{"compound": "Mg3Ti5BiO15", "space_group": "P1", "system": "pair in the far arrangement", "method": "DFT (PBEsol)", "energy of the pair relative to the two isolated defects [eV]": -0.690}
{"compound": "TiNb5Co4Ni2", "space_group": "Imm2", "method": "DFT (PBEsol)", "DOS near EF (about ±0.4 eV) [states/eV per atom]": 0.994}
{"compound": "TaMoFe4", "system": "(10-10) film, ~8 Å thick, outermost Fe replaced by Ru", "method": "v2-sregTM", "DOS near EF (about ±0.2 eV) [states/eV per atom]": 1.136, "spin polarization ratio near the Fermi energy [%]": -13.16, "largest single-site spin moment (m_max) [μ_B]": 1.983}
{"compound": "Mn", "space_group": "P63/mmc", "system": "(0001) surface, 9.9 Å film", "method": "DFT (r2SCAN)", "⟨dNN⟩ [Å]": 2.378, "separation of the film's two opposite outermost atomic planes [Å]": 7.826, "minimum interatomic distance [Å]": 2.357}
{"compound": "V6CoPd", "space_group": "Pm-3", "system": "neutral Pd vacancy, calculated in a cell of 32 atoms", "method": "DFT (LDA)", "DOS near EF (about ±0.4 eV) [states/eV per atom]": 1.282}
{"compound": "AuAg15In4", "space_group": "P4/mmm", "system": "Ga substituting for In (site 2 of 2), 1 in 8", "method": "DFT (LDA)", "remark": "doubtful: it includes the strain energy of another functional's geometry", "energy of substitution [eV]": 0.2}
{"compound": "Sr2IrAuIn4", "space_group": "Amm2", "method": "DFT (PBEsol)", "volume per atom [A^3/atom]": 24}
{"compound": "Ag6InSb", "space_group": "P4/mmm", "system": "Li-on-Ag substitution (next to 8 Ag, 2 In and 2 Sb), 1 of 24 replaced", "method": "hybrid DFT (HSE06)", "energy of substitution [eV]": -0.7}
{"compound": "Na2CS3", "space_group": "C2/c", "system": "neutral S-on-C antisite, 36-atom cell, from the pure elements", "method": "PET-OMAD-S (machine-learned potential)", "ΔEf [eV]": -0.3}
{"compound": "La2YRh4Sb3", "space_group": "P-4m2", "method": "DFT (r2SCAN)", "DOS near EF (about ±0.4 eV) [states/eV per atom]": 0.690}
{"compound": "RuOsTe4", "space_group": "P2/m", "system": "(110) surface plane, 9.6 Å slab", "method": "PET-OMAD-S (machine-learned potential)", "specific surface energy [J/m²]": 0.9}
{"compound": "Nb2VPt", "space_group": "P42/mmc", "system": "Zr-on-vanadium substitution, 1 of 8 replaced", "method": "DFT (r2SCAN)", "remark": "doubtful: the cells may be in different spin or electronic states, so their differences needn't come from the stated change", "net spin magnetic moment per cell [μ_B]": 4.468}
{"compound": "CaYZn4", "space_group": "Immm", "method": "r2SCAN+SOC", "DOS near EF (about ±0.2 eV) [states/eV per atom]": 0.525}
{"compound": "Pt2Cu3", "space_group": "C2/m", "system": "Co-on-Pt substitution, 1 of 12 replaced", "method": "DFT (r2SCAN)", "energy of substitution [eV]": 0.5}
{"compound": "Ca3Mg4Y2", "system": "(0001) film, about 10 Å thick, orientation given in the ordered crystal's axes, with barium in place of the outermost calcium", "method": "DFT (PBEsol)", "⟨dNN⟩ [Å]": 3.304, "distance between the outermost atomic planes [Å]": 9.660, "distance from a substituent to the closest unsubstituted atom of the slab [Å]": 3.587}
{"compound": "TiNb2Si6", "space_group": "C222", "system": "(001) surface plane, 6.6 Å slab", "method": "DFT (r2SCAN)", "DOS near EF (about ±0.2 eV) [states/eV per atom]": 0.874}
{"compound": "Tl3TaS4", "space_group": "I-43m", "method": "hybrid DFT (HSE06)", "theoretical widest gap in the density of states around EF [eV]": 3.285, "theoretical HOMO-LUMO gap [eV]": 3.285, "expt.": "band gap = 2.7 eV (optical absorption edge)"}
{"compound": "Bi5S8", "space_group": "F-43m", "system": "Se-on-S substitution (3-fold site), 1 of 16 replaced", "method": "DFT (r2SCAN)", "lattice parameter a [Å]": 11.65, "mean distance between the dopant and its 3 nearest neighbours [Å]": 2.844, "lattice volume change on a per-atom basis [%]": 0.181}
{"compound": "YTiPd6", "space_group": "Pmm2", "method": "DFT (PBEsol)", "DOS near EF (about ±0.4 eV) [states/eV per atom]": 0.497}
{"compound": "Au3Ag7Sn", "space_group": "P3m1", "system": "neutral O interstitial, 33-atom cell, μi = μi(pure element)", "method": "hybrid DFT (HSE06)", "remark": "doubtful: it includes the strain energy of another functional's geometry", "ΔEf [eV]": -0.1}
{"compound": "HfTaSe", "space_group": "P4/nmm", "system": "sheet, 3 layers thick", "method": "rVV10", "DOS near EF (about ±0.2 eV) [states/eV per atom]": 0.649}
{"compound": "Sr3Zn8Ga3", "space_group": "P-1", "system": "neutral Ga vacancy (5-fold site), 28-atom cell, from the pure elements", "method": "optB88-vdW", "remark": "doubtful: it includes the strain energy of another functional's geometry", "ΔEf [eV]": 1.1}
{"compound": "InAl3N2P2", "space_group": "P3m1", "system": "(11-20) surface plane, 7.0 Å slab", "method": "HSEsol", "remark": "doubtful: it includes the strain energy of another functional's geometry", "specific surface energy [J/m²]": 0.2}
{"compound": "PtCu2Al2", "space_group": "P3m1", "method": "r2SCAN+SOC", "DOS near EF (about ±0.2 eV) [states/eV per atom]": 0.304}